{"compound": "B2 MgLi", "method": "SevenNet-0 (machine-learned potential)", "VRH shear modulus G [GPa]": 10.84, "E_VRH [GPa]": 28.80, "elastic modulus C11 [GPa]": 33.38, "elastic modulus C12 [GPa]": 25.12, "elastic modulus C44 [GPa]": 20.22}
{"compound": "Ru3Co4Ni", "space_group": "Amm2, #38", "method": "SevenNet-l3i5 (machine-learned potential)", "VRH shear modulus G [GPa]": 79.02, "E_VRH [GPa]": 212.1}
{"compound": "h-BN", "space_group": "P63/mmc", "system": "at 3 GPa", "method": "rev-vdW-DF2", "VRH shear modulus G [GPa]": 103.7, "E_VRH [GPa]": 256.9, "elastic modulus C11 [GPa]": 950.8, "elastic modulus C12 [GPa]": 224.3, "elastic modulus C13 [GPa]": -1.38, "measured": "BN (cubic, F-43m) at ambient pressure: shear modulus 409 GPa; BN (hexagonal layered, P63/mmc) at ambient pressure: C11 811 GPa (inelastic x-ray scattering); BN (hexagonal, P63/mmc) at ambient pressure: Young's modulus 33.9 GPa (ceramic, 296 K, hot-pressed, anisotropic, perpendicular direction), C12 150 GPa (pyrolytic)"}
{"compound": "Pb2ZrTiO6", "space_group": "P4/mmm, #123", "system": "starting from the P4/mmm structure", "method": "MACE-MPA-0 (machine-learned potential)", "VRH shear modulus G [GPa]": 78.98, "E_VRH [GPa]": 204.6, "elastic modulus C11 [GPa]": 272.3, "elastic modulus C12 [GPa]": 122.6, "elastic modulus C13 [GPa]": 105.8, "elastic modulus C33 [GPa]": 283.2, "measured": "PbZr0.5Ti0.5O3 (alloy): shear modulus 30 GPa (ceramic, sample possibly porous)"}
{"compound": "NiSnS2", "space_group": "P-3m1", "method": "MACE-MPA-0 (machine-learned potential)", "VRH shear modulus G [GPa]": 13.36, "E_VRH [GPa]": 37.85, "elastic modulus C11 [GPa]": 92.12, "elastic modulus C12 [GPa]": 53.03, "elastic modulus C13 [GPa]": 72.44, "elastic modulus C33 [GPa]": 135.6}
{"compound": "Sn2CO2", "space_group": "I-4m2", "method": "MACE-MPA-0+D3(BJ) (machine-learned potential)", "remark": "doubtful: the cell is unstable against strain in DFT", "VRH shear modulus G [GPa]": 24.23, "E_VRH [GPa]": 66.38, "elastic modulus C11 [GPa]": 216.9, "elastic modulus C12 [GPa]": 74.65, "elastic modulus C13 [GPa]": 62.04, "elastic modulus C33 [GPa]": 70.59}
{"compound": "MnPdTi2O6", "space_group": "R3, #146", "method": "PET-OMat-S (machine-learned potential)", "VRH shear modulus G [GPa]": 59.90, "E_VRH [GPa]": 159.7, "elastic modulus C11 [GPa]": 266.8, "elastic modulus C12 [GPa]": 139.3, "elastic modulus C13 [GPa]": 106.4, "elastic modulus C33 [GPa]": 216.6}
{"compound": "GaAl2P2Sb", "space_group": "P3m1, #156", "method": "MACE-MPA-0 (machine-learned potential)", "VRH shear modulus G [GPa]": 34.38, "E_VRH [GPa]": 89.30, "elastic modulus C11 [GPa]": 122.5, "elastic modulus C12 [GPa]": 51.14, "elastic modulus C13 [GPa]": 44.22, "elastic modulus C33 [GPa]": 142.0}
{"compound": "CdZn2Se3", "space_group": "P3m1", "method": "DFT (LDA)", "VRH shear modulus G [GPa]": 24.13, "E_VRH [GPa]": 64.46, "elastic modulus C11 [GPa]": 101.2, "elastic modulus C12 [GPa]": 47.00, "elastic modulus C13 [GPa]": 43.71}
{"compound": "alpha-quartz GeO2", "space_group": "P3121", "method": "rigid-ion Morse (force field)", "VRH shear modulus G [GPa]": 21.46, "E_VRH [GPa]": 36.71, "elastic modulus C11 [GPa]": 49.31, "elastic modulus C12 [GPa]": -11.44, "elastic modulus C13 [GPa]": -6.58, "elastic modulus C33 [GPa]": 36.44, "measured": "C11 64 GPa (single crystal, Brillouin scattering), C12 25.1 GPa (single crystal, Brillouin scattering), C13 32 GPa (single crystal, Brillouin scattering), C33 118.8 GPa (single crystal, Brillouin scattering); GeO2 (amorphous, vitreous): Young's modulus 45 GPa (77 K); GeO2 (rutile, P42/mnm): shear modulus 150.9 GPa (293 K, Hill average of single-crystal elastic constants, ultrasonic pulse)"}
{"compound": "Cd3SSeTe", "space_group": "P3m1, #156", "method": "DFT-PBEsol", "VRH shear modulus G [GPa]": 14.80, "E_VRH [GPa]": 40.37, "elastic modulus C11 [GPa]": 69.96, "elastic modulus C12 [GPa]": 41.83, "elastic modulus C13 [GPa]": 35.10, "elastic modulus C33 [GPa]": 80.62}
{"compound": "HfZrSi2N4O2", "space_group": "P1, #1", "method": "SevenNet-l3i5+D3(BJ) (machine-learned potential)", "VRH shear modulus G [GPa]": 54.15, "E_VRH [GPa]": 137.6}